Q: What does RPA@r²SCAN give for AlPt2 (I4/mmm, No. 139)?
A: The formation enthalpy is -0.85 eV atom⁻¹.
Measurements on AlPt2 (Pmma) find a formation enthalpy of -264 kJ/mol (quoted from the de Boer 1988 and Pretorius 1991 compilations).

Task: estimate the BEEF-vdW result for Sr4NiCo3 (Pmm2) (remark: doubtful: it includes the strain energy of another functional's geometry).
Answer: formation enthalpy 0.20 eV atom⁻¹

Task: estimate the HSE06 result for PdNiMgSrSi2 (P2/m, No. 10) (1/1 superlattice) (remark: doubtful: it includes the strain energy of another functional's geometry).
Answer: formation enthalpy -0.61 eV atom⁻¹

Q: What does r²SCAN+SOC give for AlRe4W (F-43m, No. 216)?
A: The formation enthalpy is 0.30 eV atom⁻¹.

Task: estimate the LDA result for Sn2ZnCdTe4 (P3m1) (2 + 2 superlattice).
Answer: formation enthalpy -0.16 eV atom⁻¹

Q: What does PBEsol give for Cu2MoTaTi2 (P2_1/m, No. 11) (2/2 superlattice)?
A: The formation enthalpy is -0.14 eV atom⁻¹.

Task: estimate the PBEsol result for Sc2TeSe (R3m, No. 160).
Answer: formation enthalpy -1.47 eV atom⁻¹

Q: What does MACE-MPA-0+D3(BJ) (machine-learned potential) give for SnMg2GeO6 (Amm2, No. 38) (2/2 superlattice)?
A: The formation enthalpy is -2.22 eV atom⁻¹.

Q: What does r2SCAN give for GaAlNi3Ta (Pmmm, No. 47) (2/2 superlattice)?
A: The formation enthalpy is -0.43 eV atom⁻¹.

Q: What does WC give for ZnCdCa2Se4 (Pmm2, No. 25) (remark: doubtful: it includes the strain energy of another functional's geometry)?
A: The formation enthalpy is -1.11 eV atom⁻¹.

Task: estimate the PBEsol result for PbSiGe6C2 (Pmm2, No. 25) (2/2 superlattice).
Answer: formation enthalpy 0.40 eV atom⁻¹

Task: estimate the PBEsol result for CoRhPtW (Pma2, No. 28) (2/2 superlattice).
Answer: formation enthalpy -0.20 eV atom⁻¹

Q: What does r2SCAN give for ZrTiCo4 (F-43m)?
A: The formation enthalpy is -0.14 eV atom⁻¹.

Q: What does r2SCAN give for SrAuSnPb (Amm2) (1 + 1 superlattice)?
A: The formation enthalpy is -0.54 eV atom⁻¹.

Q: What does r2SCAN give for Nb4PdIn (Cmmm)?
A: The formation enthalpy is -0.22 eV atom⁻¹.

Task: estimate the PBEsol result for ZrHfB (P2/m, No. 10) (1/1 superlattice).
Answer: formation enthalpy -0.52 eV atom⁻¹

Task: estimate the PBEsol result for SmLiTe2 (R-3m, No. 166).
Answer: formation enthalpy -1.19 eV atom⁻¹

Q: What does PBEsol give for PtCoRuTa (Pmmm, No. 47)?
A: The formation enthalpy is -0.45 eV atom⁻¹.

Q: What does r²SCAN+SOC give for SnTi6GeN2 (Amm2, No. 38) (1/1 superlattice) (remark: doubtful: it includes the strain energy of another functional's geometry)?
A: The formation enthalpy is -1.16 eV atom⁻¹.

Q: What does r2SCAN give for Au2Ir3 (R-3m, No. 166)?
A: The formation enthalpy is 0.29 eV atom⁻¹.

Q: What does MS-PBEl give for ZrS2 (Fm-3m, No. 225)?
A: The formation enthalpy is -1.27 eV atom⁻¹.
As measured, ZrS2 (P-3m1) has a formation enthalpy of -135.3 kcal/mol, or -1.956 eV/atom (298 K).

Task: estimate the r²SCAN+rVV10 result for Ti2LiNaS4 (P2_1/m, No. 11) (2/2 superlattice).
Answer: formation enthalpy -1.67 eV atom⁻¹

Task: estimate the r2SCAN result for TiNbMoRu4Ag (P4mm) (2 + 2 superlattice).
Answer: formation enthalpy -0.15 eV atom⁻¹

Task: estimate the PET-OMat-S (machine-learned potential) result for Ti6TlInN2 (P4/mmm) (2 + 2 superlattice).
Answer: formation enthalpy -0.84 eV atom⁻¹

Task: estimate the PET-MAD-S 1.6 (machine-learned potential) result for LaCuAuGaGe (Imm2) (1 + 1 superlattice).
Answer: formation enthalpy -0.62 eV atom⁻¹

Task: estimate the r2SCAN result for InNaAs (C2/m, No. 12).
Answer: formation enthalpy -0.50 eV atom⁻¹

Q: What does PBEsol give for A15 Nb3Sn (Pm-3n)?
A: The formation enthalpy is -0.22 eV atom⁻¹.
Experiment gives NbSn0.3333 (alloy, Pm-3n) a formation enthalpy of -21.59 kJ/mol (298 K, Knudsen effusion mass spectrometry at high temperature).

Q: What does AM05 give for Mo2SiP (P2_1/c, No. 14) (2/2 superlattice) (remark: doubtful: it includes the strain energy of another functional's geometry)?
A: The formation enthalpy is -0.50 eV atom⁻¹.

Q: What does SevenNet-l3i5 (machine-learned potential) give for FeCu3Se4 (P-43m, No. 215)?
A: The formation enthalpy is -0.24 eV atom⁻¹.

Q: What does r2SCAN give for full-Heusler MnCo2Si (remark: doubtful: it includes the strain energy of another functional's geometry)?
A: The formation enthalpy is -0.52 eV atom⁻¹.
When MnCo2Si (Fm-3m) is measured, the formation enthalpy is -0.4394 eV/atom (powder, 298 K, high-temperature direct synthesis calorimetry).

Q: What does MS-PBEl give for CdPt5 (Cmmm, No. 65) (remark: doubtful: it includes the strain energy of another functional's geometry)?
A: The formation enthalpy is -0.10 eV atom⁻¹.

Q: What does RPA@r²SCAN give for CdAgLaP2 (P3m1, No. 156)?
A: The formation enthalpy is -0.75 eV atom⁻¹.